{"compound": "Cs3RbK2H6", "space_group": "C2/m", "method": "r²SCAN+rVV10", "mean Bader atomic volume of cesium [Å³]": 40.7, "mean Bader atomic volume of rubidium [Å³]": 31.2, "mean Bader atomic volume of potassium [Å³]": 24.8, "mean Bader atomic volume of hydrogen [Å³]": 20.3}
{"compound": "SrMgZn17", "space_group": "R3m", "method": "DFT (r2SCAN)", "mean net atomic charge of Sr from Bader analysis [e]": 1.27, "mean net atomic charge of Mg from Bader analysis [e]": 1.58, "mean net atomic charge of Zn from Bader analysis [e]": -0.17}
{"compound": "La₄GeP₂", "space_group": "Cmcm", "method": "r²SCAN+rVV10", "mean net atomic charge of La from Bader analysis [e]": 1.41, "mean net atomic charge of Ge from Bader analysis [e]": -1.97, "mean net atomic charge of P from Bader analysis [e]": -1.85}
{"compound": "AuGeTe₃", "space_group": "C2/m", "method": "r²SCAN+rVV10", "total DOS at the Fermi energy calculated with SOC [per eV per atom]": 0.29}
{"compound": "Hf₂Ir₅Ga", "space_group": "Pbam", "method": "DFT (r2SCAN)", "real part of the dielectric function at 633 nm": 14, "imaginary part of the dielectric function at 633 nm": 20}
{"compound": "Sc₄Cd₃Al", "space_group": "P4/mmm", "method": "DFT (r2SCAN)", "volume [Å³ per atom]": 21.2}
{"compound": "CaIrIn₅", "space_group": "P4/mmm", "method": "DFT (r2SCAN)", "real part of the dielectric function at 633 nm": -8.6, "imaginary part of the dielectric function at 633 nm": 22}
{"compound": "CrSbI₆", "space_group": "C2", "method": "hybrid DFT (HSE06)", "calculated minimum direct band gap [eV]": 1.59, "calculated band gap with SOC [eV]": 1.37}
{"compound": "Mg30CoAlO32", "space_group": "P4/mmm", "method": "r²SCAN+U", "opposite-spin valence band edge below the VBM [eV]": 0.78, "energy of the other spin channel's band edge above the conduction band minimum [eV]": 0.02}
{"compound": "LaPdAgAu", "space_group": "R3m", "method": "DFT (r2SCAN)", "per-atom electron population of the occupied Ag(4d) states": 9.8, "centre of gravity of the occupied Ag 4d states with respect to the Fermi energy [eV]": -4.65, "per-atom electron population of the occupied Au(5d) states": 9.6, "centre of gravity of the occupied Au 5d states with respect to the Fermi energy [eV]": -4.69}
{"compound": "Ra(IO₃)₂", "space_group": "C2/c", "method": "r²SCAN shifted to the HSE06 gap", "lowest photon energy with direct absorption coefficient α_dir ≥ 1 μm⁻¹ [eV]": 5.18, "calculated offset of the absorption onset above the band gap [eV]": 0.09, "lowest photon energy with direct absorption coefficient α_dir ≥ 10 μm⁻¹ [eV]": 5.26, "optical absorption coefficient for vertical transitions at a wavelength of 589 nm [per μm]": 0.00, "ideal solar cell efficiency for a 0.5 μm thick absorber with direct absorption only [%]": 0.0}
{"compound": "RbCuCl₃ (rubidium copper trichloride)", "space_group": "Pbcn", "method": "r²SCAN+rVV10", "enthalpy of formation [eV/atom]": -1.44}
{"compound": "KScSe2", "space_group": "R-3m", "method": "r²SCAN with spin–orbit coupling", "hole-band spin splitting [meV]": 0.00, "linear-in-k valence-band spin-splitting parameter [eV Å]": 0.00, "spin splitting of the conduction band [meV]": 0.00, "spin-splitting parameter α of the conduction band [eV Å]": 0.00}
{"compound": "Na₃Ca₂TeO₆", "space_group": "C2/m", "method": "DFT (r2SCAN)", "shortest Te–O bond length [Å]": 2.08, "shortest Ca–O bond length [Å]": 2.34, "shortest Na–O bond length [Å]": 2.39}
{"compound": "TiFe2Ir", "space_group": "F-43m", "method": "DFT (r2SCAN)", "bulk modulus K [GPa]": 200}
{"compound": "Ba3ThZr2O9", "space_group": "P-3m1", "method": "DFT (r2SCAN)", "per-atom electron population of the occupied Ba(5p) states": 5.9, "centre of gravity of the occupied Ba 5p states with respect to the top of the valence band [eV]": -11.18, "per-atom electron population of the occupied Th(6d) states": 1.6, "centre of gravity of the occupied Th 6d states with respect to the top of the valence band [eV]": -2.50, "per-atom electron population of the occupied Th(5f) states": 0.8, "centre of gravity of the occupied Th 5f states with respect to the top of the valence band [eV]": -1.35}
{"compound": "Ag₂AlSnTe₄", "space_group": "I4̄", "method": "hybrid DFT (HSE06)", "calculated energy band gap [eV]": 0.00}
{"compound": "KPuSiSe₄", "space_group": "P1̄", "method": "r²SCAN+rVV10", "shortest Si–Se bond length [Å]": 2.24, "shortest Pu–Se bond length [Å]": 2.94, "shortest K–Se bond length [Å]": 3.28}
{"compound": "Ti5C3As2", "space_group": "R-3m", "method": "DFT (r2SCAN)", "mean Bader atomic volume of titanium [Å³]": 8.7, "mean Bader atomic volume of carbon [Å³]": 13.4, "mean Bader atomic volume of arsenic [Å³]": 21.0}
{"compound": "Rh₆Ga₅", "space_group": "Immm", "method": "DFT (r2SCAN)", "energy width ΔE of the hyperbolic window [eV]": 0.00, "⟨ε_2^inter⟩ (800–2500 nm)": 18}
{"compound": "NaCa₂ReO₆", "space_group": "P2₁/c", "method": "DFT (r2SCAN)", "volume [Å³ per atom]": 12.4}
{"compound": "YO(NO3)", "space_group": "Pcca", "method": "r²SCAN+rVV10", "stiffness coefficient c11 [GPa]": 180, "stiffness coefficient c12 [GPa]": 37.0, "stiffness coefficient c13 [GPa]": 44.9, "stiffness coefficient c22 [GPa]": 66.7, "stiffness coefficient c23 [GPa]": 35.0, "stiffness coefficient c33 [GPa]": 178}
{"compound": "KEuPS₄", "space_group": "P2₁/m", "method": "r²SCAN+rVV10", "volume [Å³ per atom]": 24.9, "experimental value": "KEuPS4 (Pnma): volume 25.82 Å³/atom (168 K, diffraction)"}
{"compound": "Cs₂Ag₂ZrS₄", "space_group": "C222", "method": "r²SCAN+rVV10 shifted to the HSE06 gap", "lowest photon energy with direct absorption coefficient α_dir ≥ 1 μm⁻¹ [eV]": 3.68, "calculated offset of the absorption onset above the band gap [eV]": 0.59, "lowest photon energy with direct absorption coefficient α_dir ≥ 10 μm⁻¹ [eV]": 3.87, "optical absorption coefficient for vertical transitions at a wavelength of 589 nm [per μm]": 0.00, "ideal solar cell efficiency for a 0.5 μm thick absorber with direct absorption only [%]": 0.5}